Calculated properties

Task: estimate the DFT-LDA result for the chromium carbide CrC in P-6m2, #187 (at the lattice parameters of WC).
Answer: net magnetic moment μ 0.0 μB/atom

Task: estimate the r2SCAN meta-GGA result for Y2PF3 in Cmmm, #65 (remark: doubtful).
Answer: hole eff. mass (directional harmonic avg.) 2.419 m0

Task: estimate the DFT (PBEsol) result for Pb3C2Ge in P63mc.
Answer: cell volume per atom 22 Å^3/atom

Q: What does DFT (PBEsol) give for InGaPSb in Ima2, #46 (remark: doubtful: it includes the strain energy of another functional's geometry)?
A: The total-energy difference E − E(ordered Pmm2) is 3.492 meV atom⁻¹.

Q: What does DFT (PBEsol) give for Ti4Ga2CN in P-3m1, #164?
A: The cell volume per atom is 13 Å^3/atom.

Q: What does DFT (PBEsol) give for MgCo6Si4Ge2 in P3m1, #156 (under biaxial strain of +1% in the (0001) plane)?
A: The out-of-plane strain normal to (0001) is -0.387 %.

Q: What does DFT (PBEsol) give for CoPd3GeSi3 in Pm, #6 (at p = 8 GPa)?
A: The DOS near E_F (about ±0.2 eV) is 0.285 states/eV per atom.

Task: estimate the rev-vdW-DF2 result for demicheleite-(I) (BiSI).
Answer: cell volume per atom 31 Å^3/atom
In the lab, it shows a volume of 29.62 Å³/atom (diffraction).

Q: What does DFT (PBEsol) give for the barium zirconium titanium oxide Ba3Zr2TiO9 in P4/mmm, #123 (under uniaxial strain of +0.5% in the [110] direction)?
A: The calculated smallest direct gap is 2.022 eV.

Q: What does DFT (PBE) give for the zirconium niobium nitride ZrNbN2 in P3m1, #156 (shear strain of +4.5% between the [11-20] and [1-100] directions)?
A: The average distance from each atom to its closest neighbor is 2.213 Å, the minimum first-shell coordination distance d_min of Nb is 2.185 Å and the maximum distance from Nb to its first-shell neighbors is 2.271 Å.

Q: What does PBE+D3(BJ) give for the tungsten vanadium sulfide WVS4 in P-6m2, #187?
A: The DOS near E_F (about ±0.2 eV) is 0.294 states/eV per atom, the spin polarisation near the Fermi level is -38.81 % and the largest local spin magnetic moment μ_spin is 0.685 μB.

Q: What does DFT (PBEsol) give for the silver tantalum niobium oxide Ag2TaNbO6 in R3, #146?
A: The cell length a is 5.475 Å, the length of lattice vector c is 13.83 Å, the density is 8.125 g cm⁻³, the average distance from each atom to its closest neighbor is 2.022 Å, the minimum first-shell coordination distance d_min of Ag is 2.352 Å and the maximum distance from Ag to its first-shell neighbors is 2.356 Å.

Task: estimate the DFT (PBE) result for Ga2PAs in Ima2 (remark: doubtful: it includes the strain energy of another functional's geometry).
Answer: formation energy -0.3 eV atom⁻¹

Task: estimate the DFT (PBE) result for the lead tin sulfide Pb4SnS5 in I4/mmm, #139 (at the lattice parameters of Pb4SnSe5).
Answer: calculated smallest direct gap 0.473 eV

Task: estimate the DFT (PBE) result for intermetallic GdFeGa2 in Cmmm, #65.
Answer: cell volume per atom 19 Å^3/atom

Task: estimate the DFT (PBEsol) result for the scandium titanium carbide ScTiC2 in R-3m, #166 (under uniaxial strain of -2% in the [0001] direction).
Answer: average strain perpendicular to the loading direction 0.624 %

Task: estimate the r2SCAN meta-GGA result for intermetallic SmOs3Pb2 in P6/mmm, #191 (at p = 3 GPa).
Answer: net magnetic moment μ 1.1 μB/atom

Q: What does DFT (PBE) give for the lead mercury telluride PbHgTe2 in R-3m, #166?
A: The cell volume per atom is 32 Å^3/atom.

Q: What does SevenNet-0 (machine-learned potential) give for GeHfO4 in P-3m1, #164 (P3m1 ordering, 38% unlike pairs)?
A: The formation energy is -2.4 eV atom⁻¹.

Task: estimate the DFT (PBE) result for tetragonal WSi2 in I4/mmm.
Answer: frequency of the lowest Γ-point optical mode (negative values denote imaginary frequencies) 251.8 cm-1

Q: What does DFT (PBEsol) give for HfSnO4 in P21/m?
A: The density is 8.754 g cm⁻³, the average distance from each atom to its closest neighbor is 2.053 Å, the cell length a is 5.877 Å, the length of lattice vector b is 3.446 Å, the length of lattice vector c is 7.228 Å and the conventional-cell β is 110.6 deg.

Task: estimate the DFT (PBE) result for Sn3GeO8 in Immm, #71 (under uniaxial strain of -0.75% in the [010] direction).
Answer: cell length a 6.334 Å, length of lattice vector b 6.661 Å, length of lattice vector c 6.723 Å, density 6.519 g cm⁻³, average distance from each atom to its closest neighbor 1.986 Å and minimum first-shell coordination distance d_min of Sn 2.022 Å

Q: What does MS2 give for FeRu in Pm-3m (remark: doubtful: it includes the strain energy of another functional's geometry)?
A: The relative energy E_rel (reference: P4/nmm structure) is 0.14 meV atom⁻¹.

Q: What does DFT (PBE) give for the gallium aluminum phosphide GaAlP2 in R3m, #160 (under uniaxial strain of +3% in the [1-100] direction, other dimensions fixed)?
A: The average distance from each atom to its closest neighbor is 2.397 Å, the minimum first-shell coordination distance d_min of Al is 2.392 Å and the maximum distance from Al to its first-shell neighbors is 2.424 Å.